Task: estimate the DFT-PBEsol result for a two-dimensional structure of VSSe.
Answer: E$_{vac}$ − E$_F$ 5.29 eV

Q: What does DFT (r2SCAN) give for MgNi2O4 [Fd-3m] (no spin) (remark: doubtful: it includes the strain energy of another functional's geometry)?
A: The relative energy E$_{rel}$ (FM-initialized state taken as zero) is 410.0 meV per Ni atom.

Q: What does DFT (LDA) give for RuCoPt2Si8 [P2/m]?
A: The avg. NN distance at the Pt site (8 neighbors) is 2.474 Å.

Q: What does MACE-MPA-0 (machine-learned potential) give for Hg$_2$SeTe [#115] (ε_[001] = -1.5%, uniaxial) (remark: without LO-TO splitting)?
A: The maximum zone-center phonon frequency (no LO-TO splitting) is 128 1/cm.

Task: estimate the HSE06@PBE result for Mg$_2$ZnSe$_2$S [#36].
Answer: computed energy gap 3.49 eV

Task: estimate the PBE+D3(BJ) result for SrAu$_2$ [#191] (ε$_{biax}$ = -1.5% in the (0001) plane).
Answer: density of states within about 0.2 eV of the Fermi energy 0.329 states/eV per atom, mean Fermi velocity ⟨v$_F$⟩ 7.990 10⁵ m/s, E$_{strain}$ 6.315 meV per atom and avg. in-plane stress (+ = tension) -2.607 GPa

Q: What does WC give for Pb$_2$AlTaO$_6$ [#123]?
A: The computed energy gap is 1.46 eV.

Q: What does DFT (LDA) give for Cd2SSe [P4/nmm]?
A: The V/N is 20.7 Å³/atom.

Task: estimate the LDA (VWN) result for LaAuO$_2$ [#187].
Answer: DOS(E$_F$) 0.299 states/eV per atom and mean Fermi velocity ⟨v$_F$⟩ 3.204 10⁵ m/s

Q: What does DFT (LDA) give for a two-dimensional structure of Mg$_2$SnBr$_6$ (biaxial in-plane strain ε = +3%)?
A: The computed minimum direct band gap is 3.009 eV.

Task: estimate the DFT-PBEsol result for Mn$_2$OSe [#166] (at p = 15 GPa).
Answer: a-axis length 3.184 Å, lattice parameter c 16.10 Å, volumetric mass density 7.217 g/cm³, average nearest-neighbor distance ⟨d$_{NN}$⟩ 2.199 Å, minimum first-shell distance around O 2.107 Å and longest O–neighbour distance in the first coordination sphere 2.107 Å

Task: estimate the PW91 result for Ta2W3 [Fmmm] (+2.4% biaxial strain in the (010) plane).
Answer: density of states within about 0.2 eV of the Fermi energy 0.562 states/eV per atom

Q: What does SevenNet-l3i5 (machine-learned potential) give for GaNbC$_2$ [#186]?
A: The elastic stiffness constant C$_{44}$ is 62.06 GPa.

Task: estimate the DFT (r2SCAN) result for PtPdGeSi [#11] (ε$_{biax}$ = -1% in the (100) plane).
Answer: density of states within about 0.2 eV of the Fermi energy 0.245 states/eV per atom, E$_{strain}$ 2.352 meV per atom and avg. in-plane stress (+ = tension) -2.368 GPa

Task: estimate the DFT-PBE result for NiIr [Imma].
Answer: density of states within about 0.4 eV of the Fermi energy 1.607 states/eV per atom, spin polarization P close to the Fermi level -5.72 %, highest spin moment of any atom 0.263 μB and E − E(P4/mmm ordering) 13.87 meV per atom

Q: What does rSCAN give for GaN [P-6m2]?
A: The computed energy gap is 1.70 eV.
When GaN (wurtzite, P63mc) is measured, the band gap is 3.51 eV (2 K).

Q: What does r2SCAN+rVV10 give for phenacite-type Ge$_3$N$_4$?
A: The electron effective mass m* is 0.26 m_e.

Task: estimate the PET-OMat-S (machine-learned potential) result for RuCu$_3$ [#12] (remark: without LO-TO splitting).
Answer: maximum zone-center phonon frequency (no LO-TO splitting) 247 1/cm

Q: What does DFT-PBEsol give for AgIn [#12] (ε$_{biax}$ = -1.5% in the (001) plane) (remark: doubtful)?
A: The E$_{strain}$ is 2.836 meV per atom.

Q: What does SCAN give for InGaAlSb$_3$ [#25] (remark: doubtful: it includes the strain energy of another functional's geometry)?
A: The ΔH$_f$ is -0.17 eV atom⁻¹.

Q: What does optB86b-vdW give for chalcopyrite CuGaTe$_2$ [#122] (remark: doubtful: the gap is so narrow that the bands may be crossed or inverted)?
A: The computed energy gap is 0.14 eV.
When it is measured, the band gap is 1.18 eV (chalcopyrite).

Task: estimate the MACE-MPA-0+D3(BJ) (machine-learned potential) result for HfSnSSe$_3$ [#156] (ε$_{biax}$ = -1% in the (0001) plane).
Answer: V/N 24.1 Å³/atom

Q: What does DFT-PBE give for cubic CdS [#216] (ε$_{biax}$ = -1.5% in the (001) plane) (remark: doubtful)?
A: The static k value is 10.1.
Experimentally, unstrained CdS (P63mc) has a static permittivity of 9.12.

Q: What does PET-OMat-S (machine-learned potential) give for CaCO$_3$ [#62] (ε$_{biax}$ = +2% in the (010) plane)?
A: The V/N is 13.2 Å³/atom.
In the lab, unstrained CaCO3 (Pnma) shows a volume of 11.35 Å³/atom (diffraction).

Q: What does DFT-PBE give for NbP [#109] ((110) plane strained biaxially by +3%, remaining dimensions unchanged)?
A: The E$_{strain}$ is 37.34 meV per atom and the avg. in-plane stress (+ = tension) is 11.88 GPa.

Q: What does DFT (r2SCAN) give for WMo$_3$N$_2$ [#8] (ε$_{biax}$ = -4.5% in the (001) plane)?
A: The a-axis length is 8.729 Å, the unit-cell parameter b is 4.054 Å, the lattice parameter c is 8.657 Å, the volumetric mass density is 11.84 g/cm³, the average nearest-neighbor distance ⟨d$_{NN}$⟩ is 2.077 Å and the minimum first-shell distance around Mo is 2.048 Å.

Q: What does SevenNet-l3i5+D3(BJ) (machine-learned potential) give for t-Te (ε$_{biax}$ = +0.75% in the (0001) plane)?
A: The V/N is 32.5 Å³/atom.
Experiment gives unstrained Te (P3121) a volume of 33.94 Å³/atom (diffraction).

Task: estimate the DFT-PBE result for Ba$_2$BiPbS$_6$ [#12].
Answer: avg. NN distance at the S site (2 neighbors) 2.699 Å

Task: estimate the PBE+D4 result for AlBP$_2$ [#187].
Answer: density of states within about 0.4 eV of the Fermi energy 0.328 states/eV per atom

Task: estimate the rev-vdW-DF2 result for Ta$_2$WN$_3$ [#155].
Answer: computed energy gap 0.00 eV

Q: What does DFT (LDA) give for In$_4$GaAsSb$_4$ [#166]?
A: The V/N is 25.1 Å³/atom.

Task: estimate the DFT-PBEsol result for Ag$_5$Cl$_3$I$_2$ [#71] (ε$_{biax}$ = +2% in the (001) plane).
Answer: longest Cl–neighbour distance in the first coordination sphere 2.916 Å and out-of-plane strain ε$_⊥$ for the (001) orientation -2.622 %